Calculated properties

1. MoO3, freestanding sheet, biaxial strain ε_∥ = +1.6%: revPBE CBM depth below vacuum 6.36 eV
2. Ru3Pt in Pm-3m, cubic, at the lattice parameters of Fe3Pt: PBEsol single-crystal elastic constant C44 366.6 GPa, Voigt-Reuss-Hill Poisson ratio ν_VRH 0.272, longitudinal sound velocity v_l (polycrystalline) 7.449 km s⁻¹, isotropic aggregate V_S 4.171 km s⁻¹, elastic Debye temperature θ_D 597.4 K
3. CsTlAs2F12 in P-1, triclinic, under biaxial strain of -3.6% in the (001) plane: PBE (remark: doubtful) m_h* (harmonic average over directions) 5.601 m₀
4. La2ScLuO6 in P3m1, trigonal: SCAN computed energy band gap 3.93 eV
5. SnHfO4 in Cmmm: GW (G₀W₀@PBE) computed energy band gap 3.95 eV
6. Mn2GaAl in Pmmm, orthorhombic: r²SCAN total magnetic moment per atom 1.34 μB per atom
7. Li2AsPS6 in Cm, monoclinic, under biaxial strain of +1% in the (100) plane: PBE effective mass of electrons 2.26 m₀
8. NaLiNb2O6 in R3, rhombohedral, under biaxial strain of +0.8% in the (0001) plane: PBE lattice constant a 5.365 Å, c-axis lattice parameter 15.05 Å, crystal density 4.140 g/cm^3, mean nearest-neighbor separation 1.979 Å, d_min(Li–first shell) 2.251 Å, longest Li bond length in the first coordination shell 2.341 Å
9. rutile-type SiO2: PBEsol lattice constant a 4.187 Å, c-axis lattice parameter 2.676 Å, crystal density 4.253 g/cm^3, mean nearest-neighbor separation 1.763 Å [experiment: a = 4.18, c = 2.65 Å (stishovite, 298 K), density = 4.3 g/cm³ (stishovite, approximate value)]
10. ScB7N8 in Imm2: vdW-DF2 (remark: doubtful: it includes the strain energy of another functional's geometry) enthalpy of formation -0.97 eV per atom
11. Bi5SbSeTe8, freestanding sheet, uniaxial strain ε_xx = +1.5%, x ∥ shortest lattice vector: PBEsol CBM depth below vacuum 4.63 eV
12. SnPbGe2 in P-4m2, tetragonal, -3% [001] uniaxial strain: PBEsol average transverse strain 1.070 %
13. Mg2ZnO3 in Immm, -0.8% biaxial strain in the (010) plane: PBEsol softest optical mode frequency at q = 0 (negative if unstable) 169.8 cm-1, relative permittivity ε_r (electronic contribution, averaged over directions) 3.767
14. Sb2RuFeO6 in R3, rhombohedral: PET-OMat-S (machine-learned potential) single-crystal elastic constant C44 15.12 GPa, Voigt-Reuss-Hill Poisson ratio ν_VRH 0.362, longitudinal sound velocity v_l (polycrystalline) 3.341 km s⁻¹, isotropic aggregate V_S 1.554 km s⁻¹, elastic Debye temperature θ_D 219.9 K
15. Ta2O5 in Pmmn, orthorhombic, 12 GPa: PBE lattice constant a 3.803 Å, cell parameter along the b axis 12.91 Å, c-axis lattice parameter 3.838 Å, crystal density 7.789 g/cm^3, mean nearest-neighbor separation 1.918 Å, longest Ta bond length in the first coordination shell 2.186 Å [experiment: Ta2O5 (phase not stated) at ambient pressure: density = 8.2 g/cm³ (printed as specific gravity)]
16. NaPt3Al in P6/mmm, hexagonal, -1% [0001] uniaxial strain: PBE E(ε) − E(0) 0.869 meV/atom, applied uniaxial stress (σ > 0 for tension) -1.749 GPa
17. Bi5SbTe9, sheet: optB88-vdW effective mass of electrons 0.10 m₀
18. YGe2SbTe5 in P3m1, trigonal: PET-MAD-S 1.6 (machine-learned potential) (remark: doubtful: it includes the strain energy of another functional's geometry) enthalpy of formation -0.51 eV per atom
19. BaZrS3 in P6_3/mmc, hexagonal: r²SCAN computed energy band gap 0.28 eV [experiment: BaZrS3 (perovskite, Pnma): band gap = 1.73 eV (direct, UV-Vis and photoluminescence)]
20. beta-SnF2: PET-MAD-S 1.6 (machine-learned potential) volume per atom 18.0 A^3/atom [experiment: volume = 18.11 Å³/atom (diffraction)]
21. Ge2MoCrTe6, freestanding sheet, in-plane uniaxial ε = +1%, ⊥ shortest lattice translation: HSE06 max. atomic spin moment m_s 3.381 μ_B
22. In4AlN3Sb2 in R3m, rhombohedral: PET-OMat-S (machine-learned potential) volume per atom 20.6 A^3/atom
23. Ni4AgCuSb2 in Pm, monoclinic: PBE enthalpy of formation 0.05 eV per atom
24. CdIn2GeO6 in P-6m2: MACE-MPA-0 (machine-learned potential) (remark: without LO-TO splitting) maximum zone-center phonon frequency (no LO-TO splitting) 724 cm-1
25. LaZr3Si4 in Pm, monoclinic: PBE density of states within about 0.2 eV of the Fermi energy 0.460 states/eV per atom
26. HfSi5N8 in I-4: PET-OMat-S (machine-learned potential) (remark: doubtful: the cell is unstable against strain in DFT) bulk elastic modulus 220 GPa
27. MnCoB8 in P2/m, monoclinic: PBE volume per atom 7.2 A^3/atom
28. NiAg in P6_3/mmc, hexagonal: PBE (remark: doubtful) total magnetic moment per atom 0.15 μB per atom
29. Nb2CSn MAX phase: r²SCAN volume per atom 15.9 A^3/atom
30. WMoO6 in Pc, +3.6% shear strain between [001] and [010]: PBE E(ε) − E(0) 2.030 meV/atom, shear stress τ 1.210 GPa
31. Si4C3Ge in Cm, monoclinic, +1.2% shear deformation between [100] and [010]: PBE density of states within about 0.2 eV of the Fermi energy 0.140 states/eV per atom, E(ε) − E(0) 0.590 meV/atom, shear stress τ 1.141 GPa
32. Rb2FCl in P4/mmm, tetragonal: LDA enthalpy of formation -2.37 eV per atom